DFT (PBEsol) predicts that Al3P2As in Imm2, No. 44 has a bulk elastic modulus of 82 GPa.
BEEF-vdW gives La6P4SeS in C2/m a density of states within about 0.4 eV of the Fermi energy of 0.368 states/eV per atom and an enthalpy of mixing ΔH_mix from the P-3m1 end members La3P2S and La3P2Se of 2.710 meV/atom.
r2SCAN meta-GGA predicts that NaGdSe2 (sodium gadolinium selenide) in R-3m, No. 166 (ε_biax = -0.8% in the (0001) plane) (remark: without LO-TO splitting) has a highest Γ-point phonon frequency of 189 cm⁻¹.
HSE06 hybrid DFT gives the Pt-Al compound Pt2Al in Cmc21, No. 36 (remark: without LO-TO splitting) a highest Γ-point phonon frequency of 359 cm⁻¹.
r2SCAN meta-GGA predicts that NiAs-type ScTe in P63/mmc has a volume per atom of 25.8 A^3/atom.
mTASK predicts that GeSSe in Pmn21, No. 31 has a computed bandgap energy of 0.61 eV.
SevenNet-0 (machine-learned potential) predicts that Hf2Mn3Ir in R-3m (remark: not the ground state; doubtful: it relaxed to a cell whose proportions differ from the given one's by over 8%) has a bulk elastic modulus of 174 GPa.
r2SCAN meta-GGA predicts that Ag2CdPbS4 (silver cadmium lead sulfide) in I-42m, No. 121 has a volume per atom of 25.4 A^3/atom.
HSE06 hybrid DFT predicts that Ca2SrBaSb2O in I4mm, No. 107 (ε_biax = -3.6% in the (001) plane) has a lowest q = 0 optical phonon frequency ν_opt (minus sign if imaginary) of 64.32 cm⁻¹.
rVV10 predicts that Ge2STe in R3m, No. 160 (P = 6 GPa) has a computed bandgap energy of 0.42 eV.
DFT (PBEsol) predicts that YScCu2Si2 (yttrium scandium copper silicide) in Imm2, No. 44 has a volume per atom of 16.8 A^3/atom.
PET-OMat-S (machine-learned potential) predicts that the Hf-Ru-Cu compound HfRuCu4 in F-43m, No. 216 has a volume per atom of 13.4 A^3/atom.
PBEsol+DMFT gives CsRhS2 (cesium rhodium sulfide) in Immm, No. 71 a largest paramagnetic-state d-shell local moment at long times of 0.028 Bohr magnetons and a maximum short-time (τ = 0) d-shell moment of 1.333 Bohr magnetons.
HSE06 hybrid DFT gives the Nb-Al compound Nb3Al5 in Pmmm, No. 47 a density of states within about 0.2 eV of the Fermi energy of 0.410 states/eV per atom.
HSE06+D3(BJ) gives Sc3SbSe2Te4 in R3m, No. 160 a volume per atom of 26.9 A^3/atom.
PET-OMat-S (machine-learned potential) predicts that CsIrS2 (cesium iridium sulfide) in R3m, No. 160 has a lowest q = 0 optical phonon frequency ν_opt (minus sign if imaginary) of 61.66 cm⁻¹.
r2SCAN meta-GGA predicts that InGaAlBSb4 in Pm has a volume per atom of 27.7 A^3/atom.
PET-OMat-S (machine-learned potential) predicts that the Mo-Cu compound MoCu3 in Pmmm, No. 47 has a lowest q = 0 optical phonon frequency ν_opt (minus sign if imaginary) of 79.40 cm⁻¹.
r2SCAN meta-GGA predicts that CuSbTe2 in Pnma has a directional harmonic mean hole mass ⟨1/mh*⟩⁻¹ of 0.743 mₑ.
r2SCAN+SOC gives CdPdAu6 in I4/mmm (at 4 GPa) (remark: doubtful) a density of states within about 0.2 eV of the Fermi energy of 0.293 states/eV per atom.
DFT (PBEsol) predicts that B1 BaTe has a speed of sound (longitudinal, polycrystalline) of 3.271 km/s, an aggregate shear-wave velocity VS of 1.847 km/s and a Debye temperature (elastic) of 176.0 K.
TM gives CuAu2SbSe4 in I-42m, No. 121 a density of states within about 0.2 eV of the Fermi energy of 0.465 states/eV per atom.
HSE06 hybrid DFT predicts that Ga2In2AsSb3 in R3m has a density of states within about 0.2 eV of the Fermi energy of 0.037 states/eV per atom.
r2SCAN meta-GGA predicts that MgCdHg3S5 (magnesium cadmium mercury sulfide) in R3m, No. 160 (ε_biax = -1.5% in the (10-10) plane) has a cell parameter a of 4.192 Å, a c-axis lattice parameter of 49.87 Å, a volumetric mass density of 5.999 g/cc, a ⟨dNN⟩ of 2.511 Å, a shortest bond length from Mg to its first coordination sphere of 2.436 Å and a distance from magnesium to the furthest atom in its first coordination sphere of 2.491 Å.
DFT-LDA predicts that ScLiO2 (scandium lithium oxide) in R-3m, No. 166 has an electron band mass of 0.59 mₑ.
HSE06 hybrid DFT predicts that alpha-quartz SiO2 in P3221, No. 154 has a computed direct gap Eg,dir of 8.026 eV. Experimentally, SiO2 (P42/mnm) has an optical gap of 8.75 eV (single crystal, 290 K, optical absorption threshold).
HSEsol predicts that the Ir-Al-Ga compound Ir2AlGa in Fm-3m, No. 225 has a density of states within about 0.2 eV of the Fermi energy of 0.172 states/eV per atom and an average electron speed at the Fermi level of 5.965 10⁵ m/s.
HSE06 hybrid DFT predicts that Cu3Au-type Pt3V (uniaxial strain ε = +1% along [111]) (remark: doubtful) has a net magnetic moment μ of 0.33 μB/atom. When unstrained Pt3V (Cu3Au type, Pm-3m) is measured, the saturation moment per atom is 0.0253 μB (atomically ordered).
PET-OMAD-S (machine-learned potential) predicts that the Ta-Be compound Ta3Be2 in P4/mbm, No. 127 has a volume per atom of 13.8 A^3/atom.
SevenNet-0 (machine-learned potential) predicts that InAlO3 in Pmn21 has a formation energy of -2.10 eV atom⁻¹.
DFT (PBEsol) predicts that AlBAs2 in R3m, No. 160 (ε_biax = -1% in the (0001) plane) has a cell parameter a of 3.640 Å, a c-axis lattice parameter of 18.69 Å, a volumetric mass density of 4.357 g/cc, a ⟨dNN⟩ of 2.172 Å, a shortest bond length from Al to its first coordination sphere of 2.348 Å and a distance from aluminum to the furthest atom in its first coordination sphere of 2.467 Å.
r2SCAN meta-GGA predicts that the La-In compound LaIn in Imma, No. 74 has a density of states within about 0.2 eV of the Fermi energy of 0.454 states/eV per atom, an average electron speed at the Fermi level of 5.137 10⁵ m/s, a direction-averaged Drude plasma frequency of 3.468 eV and a mean ρ0 × λ over crystal directions of 24.49 10⁻¹⁶ Ω m².